{"formula": "HfIrCu", "sg": "Cmcm, orthorhombic", "case": "(010) in-plane biaxial strain of +1.6%", "xc": "PET-OMat-S (machine-learned potential)", "volume [Å³ per atom]": 16.5}
{"formula": "ZrRuAuZn", "sg": "Pmmm, orthorhombic", "xc": "HSE06", "volume [Å³ per atom]": 16.3}
{"formula": "Cs₂KAt₃", "sg": "P3̄m1, trigonal", "xc": "r2SCAN", "remark": "without LO-TO splitting", "top optical phonon [cm⁻¹]": 102}
{"formula": "Na₄SeS", "sg": "P4/mmm, tetragonal", "case": "superlattice, 1/1 stacking", "xc": "GW (G0W0 from LDA)", "calculated band gap [eV]": 3.43}
{"formula": "BaCaSnF₈", "sg": "Cm, monoclinic", "xc": "r2SCAN+D3(BJ)-ATM", "mean electron mass [electron masses]": 0.76}
{"formula": "GaAl3B2As6", "sg": "P3m1", "xc": "LDA", "remark": "doubtful: it includes the strain energy of another functional's geometry", "energy of formation [eV per atom]": -0.11}
{"formula": "HfNb2TaN4", "sg": "P3m1", "xc": "PBEsol", "remark": "without LO-TO splitting", "top optical phonon [cm⁻¹]": 662}
{"formula": "MgBe2SeS2", "sg": "Cc", "case": "+1.2% uniaxial strain along [001]", "xc": "r2SCAN", "energy relative to the unstrained cell [meV/atom]": 0.826, "uniaxial stress, positive in tension [GPa]": 1.236}
{"formula": "Zr₆CuGa", "sg": "Pm3̄, cubic", "xc": "HSE06", "calculated band gap [eV]": 0.00}
{"formula": "Ba₄Te₃O", "sg": "Pm3̄m, cubic", "xc": "r2SCAN+D3(BJ)", "volume [Å³ per atom]": 39.3}
{"formula": "fluorite-type LaH₂", "sg": "Fm3̄m, cubic", "observed": "LaH2 (Fm-3m): plasma energy 3.88 eV (film, ellipsometry)", "xc": "PBEsol", "density of states within about 0.4 eV of the Fermi level [states/eV per atom]": 0.311, "Drude plasma energy (mean over directions) [eV]": 3.932, "resistivity times mean free path, ρλ (mean over directions) [10⁻¹⁶ Ω m²]": 16.83}
{"formula": "Sr₂F₂ClBr", "sg": "P4mm, tetragonal", "xc": "PBEsol", "long-wavelength refractive index (mean over directions)": 1.775, "birefringence (extraordinary less ordinary index)": -0.032}